First-principles data

InGaAl2N4 (space group Cm) (under uniaxial strain of +1.2% in the [010] direction) was studied in DFT (PBEsol), where its volume equals 11.9 A^3/atom.

ZnPt (space group P213) was studied in TPSS, where its volume equals 14.5 A^3/atom. When ZnPt (P4/mmm) is measured, the volume is 14.40 Å³/atom (diffraction).

MgZnSe2 (space group R3m) was studied in DFT (PBEsol), where its harmonic average of the effective mass of holes over crystal directions equals 0.309 m_e, its shear modulus (VRH average) equals 19.97 GPa, its Hill Young's modulus E_H equals 53.47 GPa, its C11 equals 87.63 GPa and its C12 equals 40.65 GPa.

Within DFT (PBE), Ba3ZrTi2O9 (space group P4/mmm) (remark: doubtful: it includes the strain energy of another functional's geometry) is found to have a ΔE_f of -3.13 eV per atom.

Within SevenNet-l3i5 (machine-learned potential), IrCu (space group R-3m) is found to have a volume of 13.6 A^3/atom.

AlIn3P4 (space group P-43m) was studied in r2SCAN meta-GGA, where its harmonic average of the effective mass of holes over crystal directions equals 0.259 m_e.

Within GFN1-xTB (tight binding), alpha-Ti (space group P63/mmc) (+1.5% strain along [1-100], no Poisson relaxation) is found to have a wavenumber of the lowest-lying optical phonon at the Brillouin zone centre (negative if imaginary) of 151.1 cm^-1.

AuSbSn2 (space group P-3m1) was studied in PET-OMat-S (machine-learned potential), where its volume equals 27.6 A^3/atom.

cubic SrTiO3 (ε_biax = +2.4% in the (001) plane) was studied in TASK, where its theoretical minimum vertical band gap equals 2.876 eV. As measured, unstrained SrTiO3 (cubic perovskite, Pm-3m) has a smallest direct gap of 3.75 eV.

Within PET-OMat-S (machine-learned potential), Ga5P2As3 (space group Cm) is found to have a ΔE_f of -0.36 eV per atom.

Mg3GeO4 (space group Cmmm) was studied in DFT (PBE), where its theoretical minimum vertical band gap equals 2.265 eV.

Within DFT-LDA, Sn2SSe (space group Pmn21) (-1.5% biaxial strain in the (010) plane) (remark: doubtful: the gap is so narrow that the bands may be inverted) is found to have a harmonic average of the effective mass of holes over crystal directions of 0.203 m_e.

Within DFT-LDA, 1T-TiSe2 is found to have an electronic DOS in a window of about ±0.2 eV centered on the Fermi energy of 0.320 states/eV per atom and an average v_F of 4.525 10⁵ m/s.

Within DFT (PBEsol), Cu2Mn2AsSb (space group P4mm) (under uniaxial strain of +1.2% in the [001] direction) (remark: not the ground state) is found to have a cell parameter a of 3.773 Å, a lattice constant c of 6.398 Å, a theoretical density of 7.907 g/cm³, an average nearest-neighbor distance of 2.542 Å, a shortest bond length from Mn to its first coordination sphere of 2.442 Å and a d_max from Mn to its first coordination shell of 2.923 Å.

ScIn3N4 (space group Pm-3m) (ε_biax = -3% in the (001) plane) was studied in DFT (PBE), where its wavenumber of the lowest-lying optical phonon at the Brillouin zone centre (negative if imaginary) equals -56.85 cm^-1.

Ta3AlC2 (space group P63/mmc) (ε_biax = +2.4% in the (0001) plane) was studied in r2SCAN meta-GGA, where its out-of-plane strain normal to (0001) equals -1.810 %.

GaSb2P3 (space group I-4m2) was studied in DFT (PBEsol), where its ΔE_f equals 0.22 eV per atom.

Within DFT (PBEsol), AuAg3In2 (space group P-6m2) (at 4 GPa) is found to have a cell parameter a of 4.677 Å, a lattice constant c of 5.659 Å, a theoretical density of 11.62 g/cm³, an average nearest-neighbor distance of 2.734 Å, a shortest bond length from In to its first coordination sphere of 2.700 Å and a d_max from In to its first coordination shell of 3.055 Å.

Within r2SCAN meta-GGA, Co2Pt2SiGe (space group P-6m2) is found to have a net spin moment of 0.50 Bohr magnetons per atom.

InGa2P2Sb (space group Imm2) was studied in PET-OMat-S (machine-learned potential), where its shear modulus (VRH average) equals 30.55 GPa, its Hill Young's modulus E_H equals 77.67 GPa, its Poisson's ratio (Hill) equals 0.271, its theoretical Vickers hardness (H_v, empirical model) equals 4.613 GPa, its longitudinal wave velocity of the polycrystalline aggregate equals 4.513 km/s and its polycrystalline shear wave velocity equals 2.528 km/s.

Within MS2, Au3Ag2Cu2In2 (space group P3m1) (remark: doubtful: it includes the strain energy of another functional's geometry) is found to have a ΔE_f of -0.09 eV per atom.

BaSrIrO4 (space group I4mm) (ε_biax = +1.6% in the (001) plane) was studied in DFT (PBEsol), where its electronic DOS in a window of about ±0.2 eV centered on the Fermi energy equals 0.568 states/eV per atom, its strain energy equals 6.902 meV atom⁻¹ and its direction-averaged in-plane stress σ_ip (positive for tension) equals 4.872 GPa.

ScAlN2 (space group Cm) was studied in revTPSS, where its theoretical E_g equals 1.32 eV.

CsCl-type IrGa (space group Pm-3m) was studied in r2SCAN meta-GGA (remark: doubtful: differences from other cells or methods may come from unequal k-meshes, smearings or other settings), where its shear modulus (VRH average) equals 52.17 GPa, its Hill Young's modulus E_H equals 146.0 GPa, its C11 equals 303.4 GPa, its C12 equals 212.1 GPa, its C44 equals 57.03 GPa and its Poisson's ratio (Hill) equals 0.400.